{"compound": "Ga5AlAs6", "space_group": "No. 8", "system": "(001) biaxial strain, ε = +1%", "method": "PBE", "remark": "doubtful: the gap is so narrow that the bands may be inverted", "electron band mass [m0]": 0.02}
{"compound": "HfTa2NbN4", "space_group": "No. 187", "system": "(0001) biaxial strain, ε = +3.6%", "method": "WC", "average DOS within approximately ±0.2 eV of the Fermi level [states/eV per atom]": 0.307}
{"compound": "Bi2Sb4Te9", "system": "two-dimensional (2D) nanosheet", "method": "PBEsol", "E_vac − E_CBM [eV]": 4.34}
{"compound": "lithium iridate (Li2IrO3)", "space_group": "No. 12", "method": "HSE06@PBE", "largest single-site spin moment (m_max) [μ_B]": 0.551, "measured": "Li2IrO3 (Fddd): ordered moment = 0.47 μB (for Ir, for a moment that rotates on an ellipse, at 5.6 K, by neutron diffraction, on a powder)"}
{"compound": "wurtzite beryllium monosulfide", "space_group": "No. 186", "system": "at a pressure of 10 GPa", "method": "HSE06@PBE", "calculated band-gap energy [eV]": 4.31, "measured": "BeS (F-43m) at ambient pressure: band gap = 5.5 eV"}
{"compound": "WMo2", "space_group": "No. 164", "system": "(0001) biaxial strain, ε = +0.5%", "method": "EAM (force field)", "lowest ω_opt(Γ) (< 0 if imaginary) [cm-1]": 156.8}
{"compound": "Mo6PtAl", "space_group": "No. 200", "system": "uniaxially strained by +1% along [001]", "method": "SevenNet-0 (machine-learned potential)", "cell volume per atom [Å³ per atom]": 15.7}
{"compound": "Mn2NiO3", "space_group": "No. 164", "method": "LDA", "largest single-site spin moment (m_max) [μ_B]": 4.244}
{"compound": "PbSi4CGe4", "space_group": "Cm", "method": "PET-MAD-S 1.6 (machine-learned potential)", "cell volume per atom [Å³ per atom]": 20.2}
{"compound": "HfTiN2", "space_group": "No. 5", "system": "(001) biaxial strain, ε = -1.2%", "method": "r²SCAN", "average DOS within approximately ±0.4 eV of the Fermi level [states/eV per atom]": 0.372}
{"compound": "Pb3S2Se", "space_group": "Cm", "method": "PBE", "cell volume per atom [Å³ per atom]": 28.2}
{"compound": "Ti2MnFe", "space_group": "P4/mmm", "system": "+1.5% biaxial strain in the (001) plane", "method": "LDA", "average DOS within approximately ±0.2 eV of the Fermi level [states/eV per atom]": 0.698, "mean Fermi speed [10⁵ m/s]": 3.554, "electron spin polarization in an energy window around EF [%]": -33.55, "largest single-site spin moment (m_max) [μ_B]": 0.617}
{"compound": "Sn4ZnS5", "space_group": "No. 139", "system": "at a pressure of 1.5 GPa", "method": "HSE06", "calculated band-gap energy [eV]": 0.33}
{"compound": "CdIn2HfO6", "space_group": "No. 187", "method": "PBEsol", "cell volume per atom [Å³ per atom]": 13.8}
{"compound": "CaCdAlSi2", "space_group": "No. 156", "method": "MACE-MPA-0 (machine-learned potential)", "second-order elastic constant C44 [GPa]": 25.46}
{"compound": "arsenic (As)", "system": "two-dimensional (2D) nanosheet, isotropic in-plane strain of -1%", "method": "LDA", "mean normal membrane stress (tension positive) [N/m]": -0.986}
{"compound": "FePtPdNi", "space_group": "Pmmm", "system": "-1% uniaxial strain along [010]", "method": "EAM (force field)", "E_strain [meV/atom]": 0.368, "uniaxial stress (tension positive) [GPa]": -0.897}
{"compound": "wurtzite InP", "space_group": "P63mc", "method": "SevenNet-l3i5 (machine-learned potential)", "lowest ω_opt(Γ) (< 0 if imaginary) [cm-1]": 69.68}
{"compound": "aluminum orthotantalate (AlTaO4)", "space_group": "No. 36", "method": "r²SCAN", "remark": "doubtful: the result may have an error that comes from the set-up or the analysis", "Al-site bond length averaged over the 9 nearest neighbours [Å]": 2.403}
{"compound": "macedonite (lead(II) titanate)", "system": "(110) biaxial strain, ε = +2%", "method": "PBEsol", "remark": "doubtful", "lattice parameter c [Å]": 4.344, "measured": "unstrained PbTiO3 (P4mm): a = 3.895, c = 4.171 Å (90 K, diffraction)"}
{"compound": "GaAl2N3", "space_group": "P3m1", "system": "+2% biaxial strain in the (11-20) plane", "method": "PBEsol", "static dielectric constant κ": 9.4}
{"compound": "Ti12Zn2TlSn", "space_group": "P-6m2", "method": "PBEsol", "mass per unit volume [g/cc]": 6.406, "avg. NN distance rNN [Å]": 2.849, "cell parameter a [Å]": 5.728, "lattice parameter c [Å]": 9.380, "Zn-site bond length averaged over the 12 nearest neighbours [Å]": 2.863}
{"compound": "K3RbSeTe4", "space_group": "No. 44", "system": "(001) biaxial strain, ε = -1.5%", "method": "PBE", "strain along the (001) plane normal [%]": 0.798}
{"compound": "V2Ni", "space_group": "Fm-3m", "system": "at 6 GPa", "method": "WC", "average DOS within approximately ±0.2 eV of the Fermi level [states/eV per atom]": 1.828, "mean Fermi speed [10⁵ m/s]": 2.426}